DFT results

Formula & Space group & System & Theory & Remark & Formation energy [eV atom⁻¹] & measured \\
\hline
Cd$_{5}$S$_{3}$Se$_{2}$ & R3m, No. 160 & - & PET-MAD-S 1.6 (machine-learned potential) & - & -0.8 & - \\
Sn$_{2}$BiPCl$_{2}$ & - & sheet & MACE-MPA-0 (machine-learned potential) & - & -0.4 & - \\
Mg2TmMn9 & P63/mmc & - & DFT-PBE & - & 0.1 & - \\
AuCdSi8 & Cmmm & - & DFT-PBE & - & 0.3 & - \\
h-scandium nitride & - & - & DFT-PBE & - & -1.8 & ScN (Fm-3m): formation enthalpy = -285 kJ/mol (298 K) \\
In3SbSeTe5 & Cm & - & PET-OMat-S (machine-learned potential) & - & -0.3 & - \\
GeTe & F-43m & - & DFT-r2SCAN & doubtful: it includes the strain energy of another functional's geometry & 0.3 & GeTe (R3m): formation enthalpy = -49.5 kJ/mol (powder, 298 K) \\
PbSn & P4/mmm, No. 123 & - & optB88-vdW & - & 0.2 & - \\
SnGeScSb3Te8 & Pm & - & DFT-r2SCAN & - & -0.2 & - \\
MgZnO2 & P-6m2 & - & DFT-r2SCAN & doubtful: it includes the strain energy of another functional's geometry & -2.3 & - \\
Zr$_{2}$SSe$_{3}$ & P$\bar{3}$m1, No. 164 & - & r2SCAN+D3(BJ) & - & -1.5 & - \\
Ga2Al3Sb2As3 & Cm & - & DFT-PBEsol & - & -0.3 & - \\
HfMoN$_{2}$ & P$\bar{6}$m2, No. 187 & - & DFT-PBEsol & - & -1.0 & - \\
anatase hafnium oxide & I4$_{1}$/amd, No. 141 & - & SevenNet-l3i5 (machine-learned potential) & - & -3.6 & HfO2 (phase not stated): formation enthalpy = -1114 kJ/mol (298 K) \\
CoPt$_{2}$NiV$_{4}$ & Pm, No. 6 & - & revPBE & doubtful: it includes the strain energy of another functional's geometry & -0.3 & - \\
In$_{2}$SbAs & P$\bar{4}$m2, No. 115 & P$\bar{4}$m2 site ordering, fraction of unlike pairs = 22% & PET-OMAD-S+D3(BJ) (machine-learned potential) & - & 0.0 & - \\